formula  symmetry  measured  theory  volume [Å³/atom]
ordered W0.5Mo0.5Ge2  Cmme  -  MACE-MPA-0 (machine-learned potential)  15.6
Li12Cl9I2Br  C2/m  -  GGA-PBE  19.1
B20 RuGe  -  -  GGA-PBE  14.6
GeC3  P-4m2  -  LDA  8.3
La2AlPt3  R-3m  -  PET-OMat-S (machine-learned potential)  20.3
ZrPtGe2  Pmn21  -  GGA-PBEsol  17.4
boron subarsenide (B6As)  -  -  GGA-PBEsol  9.2
rock-salt TaC  Fm-3m  volume 11.04 Å³/atom (diffraction)  r²SCAN  11.1
Cd2Bi2S4IBr  Cm  -  r²SCAN  26.5
FeNbO2Se2  P2/m  -  rev-vdW-DF2  16.2
LaCuSbO  P4/nmm  -  SevenNet-0 (machine-learned potential)  21.2
NiAs-type CrSb  P63/mmc  volume 19.88 Å³/atom (diffraction)  LDA  18.9
WRu3  P63/mmc  -  PET-OMAD-S (machine-learned potential)  13.9
Co3CuAg2Sn2  Pmm2  -  GGA-PBEsol  14.5
FeCu3Co4Mn4Ni4  I4mm  -  GGA-PBE  11.6
Sn2Si3CGe4  Cm  -  GGA-PBEsol  20.9
ordered Si0.5Sn0.5O2  Cmmm  -  GGA-PBE  10.2
theta-aluminum(III) oxide  -  volume 9.37 Å³/atom (diffraction)  PET-OMAD-S (machine-learned potential)  9.4
W3Au5  Im-3m  -  GGA-PBE  17.2
Hf3C2N  Immm  -  GGA-PBEsol  11.9
antifluorite Mg2Sn  Fm-3m  volume 25.73 Å³/atom (diffraction)  GGA-PBE  26.2
KI  Pm-3m  KI (Fm-3m): volume 44.09 Å³/atom (diffraction)  GGA-PBE  41.0
BiSbSe2Te  R3m  -  MACE-MPA-0+D3(BJ) (machine-learned potential)  29.1
zirconium trisulphide  P21/m  -  PBE+D3(BJ)  20.2